Calculated properties

Compound & Space group & System & observed & Theory & Remark & Result \\
\hline
K6OTe2 & Fm-3m, #225 & - & - & r²SCAN+D3(BJ)-ATM & - & mean electronic relative permittivity 3.808; long-wavelength refractive index (mean over directions) 1.952; birefringence (extraordinary less ordinary index) 0.000 \\
Au2PdIn & I4/mmm, #139 & - & - & PET-OMat-S (machine-learned potential) & - & shear modulus (Hill average) 21.51 GPa; Young's modulus (Hill average) 60.85 GPa; elastic constant C11 142.1 GPa; elastic constant C12 117.7 GPa; elastic constant C13 107.5 GPa; elastic constant C33 126.7 GPa \\
RhZnSn & F-43m & on the lattice of AgZnSn & - & SCAN+rVV10 & - & density of states within about 0.2 eV of the Fermi level 0.538 states/eV per atom; mean Fermi velocity 7.919 10⁵ m/s \\
Cd4HgS4Te & Imm2 & - & - & PBEsol & - & formation energy -0.48 eV per atom \\
CaIn2SnO6 & R3, #146 & biaxial ε∥ = -0.75%, (10-10) plane & - & r2SCAN & without LO-TO splitting & highest zone-center phonon frequency 624 cm⁻¹ \\
InAsO4 & I-4 & - & - & HSE06 & - & density 3.537 g/cm³; mean distance to the nearest neighbour 1.744 Å; lattice constant a 5.505 Å; mean distance from the In site to its 4 nearest neighbours 2.034 Å \\
CH2ClF & P2_1, #4 & external pressure of 4 GPa & CH2ClF (P21) at ambient pressure: volume = 13.39 Å³/atom (30 K, diffraction) & rVV10 & - & volume 10.5 Å³ per atom \\
MgPbS2 & C2/m, #12 & - & - & PBEsol & - & hole mass (harmonic mean over directions) 0.622 m_e; shear modulus (Hill average) 35.20 GPa; Young's modulus (Hill average) 89.45 GPa; Poisson's ratio (Hill average) 0.271; longitudinal speed of sound in a polycrystal 4.440 km/s \\